{"compound": "O5Sn2Sr2Te", "space_group": "No. 97", "system": "at 2 GPa", "method": "PBEsol", "volume [Å³ per atom]": 16}
{"compound": "purple gold (Al2Au)", "system": "at 6 GPa", "observed": "Al2Au (Fm-3m) at ambient pressure: volume 18.00 Å³/atom (diffraction)", "method": "rSCAN", "volume [Å³ per atom]": 17}
{"compound": "Ag2Cr3O8Ta", "space_group": "No. 186", "method": "PBE+U", "volume [Å³ per atom]": 12}
{"compound": "LuO2Tl", "space_group": "No. 166", "method": "PET-MAD-S 1.6+D3(BJ) (machine-learned potential)", "volume [Å³ per atom]": 16}
{"compound": "CoV3", "space_group": "No. 223", "system": "-0.8% (001) biaxial strain", "method": "MEAM (force field)", "volume [Å³ per atom]": 13}
{"compound": "YGaAl2N4", "space_group": "P3m1", "method": "PBEsol", "volume [Å³ per atom]": 12}
{"compound": "ZrI4", "space_group": "P2/c", "system": "at 6 GPa", "method": "r2SCAN+D3(BJ)", "volume [Å³ per atom]": 33}
{"compound": "ordered GaP0.5Sb0.5", "space_group": "No. 115", "method": "r2SCAN+rVV10", "volume [Å³ per atom]": 24}
{"compound": "InAlSb2", "space_group": "F-43m", "method": "PET-OMAD-S (machine-learned potential)", "volume [Å³ per atom]": 32}
{"compound": "alpha-GaHO2", "space_group": "No. 62", "system": "-0.75% axial strain in the [010] direction", "observed": "unstrained GaHO2 (Pnma): volume 8.21 Å³/atom (303 K, diffraction)", "method": "MACE-MPA-0 (machine-learned potential)", "volume [Å³ per atom]": 8}
{"compound": "double perovskite Ba2MgWO6", "space_group": "Fm-3m", "system": "-3% uniaxial strain along [001]", "observed": "unstrained Ba2MgWO6 (Fm-3m): volume 13.32 Å³/atom (diffraction)", "method": "PBE", "volume [Å³ per atom]": 14}
{"compound": "CoNi3SiPb3", "space_group": "Pm", "method": "r2SCAN", "volume [Å³ per atom]": 17}
{"compound": "Ba2O6PbZr", "space_group": "No. 123", "method": "PET-OMAD-S+D3(BJ) (machine-learned potential)", "volume [Å³ per atom]": 15}
{"compound": "Cd2SSe", "space_group": "P-4m2", "method": "PET-MAD-S 1.6+D3(BJ) (machine-learned potential)", "volume [Å³ per atom]": 27}
{"compound": "C8NbSi7", "space_group": "No. 160", "method": "PBE", "volume [Å³ per atom]": 11}
{"compound": "Ca3F3P", "space_group": "No. 221", "method": "SevenNet-0 (machine-learned potential)", "volume [Å³ per atom]": 22}
{"compound": "HfKLaO6Ti", "space_group": "No. 216", "method": "PBEsol", "volume [Å³ per atom]": 13}
{"compound": "Li2Pd", "space_group": "No. 191", "observed": "volume 14.02 Å³/atom (diffraction)", "method": "r2SCAN", "volume [Å³ per atom]": 14}
{"compound": "HfNbSi4Ti2", "space_group": "No. 47", "method": "MACE-MPA-0 (machine-learned potential)", "volume [Å³ per atom]": 16}
{"compound": "ordered EuGa0.5Al1.5", "space_group": "No. 166", "system": "-1.5% (0001) biaxial strain", "method": "MACE-MPA-0 (machine-learned potential)", "volume [Å³ per atom]": 21}
{"compound": "ClCuPSc", "space_group": "No. 160", "method": "PBE+D3(BJ)", "volume [Å³ per atom]": 21}
{"compound": "ordered In0.5Al0.5Se0.5Te0.5", "space_group": "No. 156", "system": "-0.8% (0001) biaxial strain", "method": "LDA", "volume [Å³ per atom]": 29}
{"compound": "ordered ZnSe0.5Te0.5", "space_group": "No. 160", "method": "PET-OMat-S+D3(BJ) (machine-learned potential)", "volume [Å³ per atom]": 25}
{"compound": "RuSiTi", "space_group": "No. 62", "observed": "RuSiTi (Ima2): volume 14.16 Å³/atom (diffraction)", "method": "WC", "volume [Å³ per atom]": 14}
{"compound": "GeO6TiZr", "space_group": "No. 156", "method": "SevenNet-0 (machine-learned potential)", "volume [Å³ per atom]": 10}
{"compound": "Cd5F5LiO3", "space_group": "No. 160", "system": "-1% (0001) biaxial strain", "method": "PBEsol", "volume [Å³ per atom]": 15}
{"compound": "ordered Ga2.5In0.5N2As", "space_group": "No. 156", "method": "PET-MAD-S 1.6 (machine-learned potential)", "volume [Å³ per atom]": 16}
{"compound": "CHfN2Ti2", "space_group": "No. 156", "method": "MACE-MPA-0 (machine-learned potential)", "volume [Å³ per atom]": 11}
{"compound": "S2W", "space_group": "No. 194", "system": "-0.75% axial strain in the [1-100] direction", "observed": "unstrained S2W (P63/mmc): volume 17.68 Å³/atom (diffraction)", "method": "PET-OMat-S+D3(BJ) (machine-learned potential)", "volume [Å³ per atom]": 18}
{"compound": "CdI2-type HfSe2", "system": "-3% (0001) biaxial strain", "method": "optB86b-vdW", "volume [Å³ per atom]": 24}
{"compound": "CdPb3Se4", "space_group": "No. 12", "system": "-1.5% (100) biaxial strain", "method": "PBE", "volume [Å³ per atom]": 28}
{"compound": "ordered NiGe0.125Si0.875", "space_group": "No. 8", "method": "PBEsol", "volume [Å³ per atom]": 12}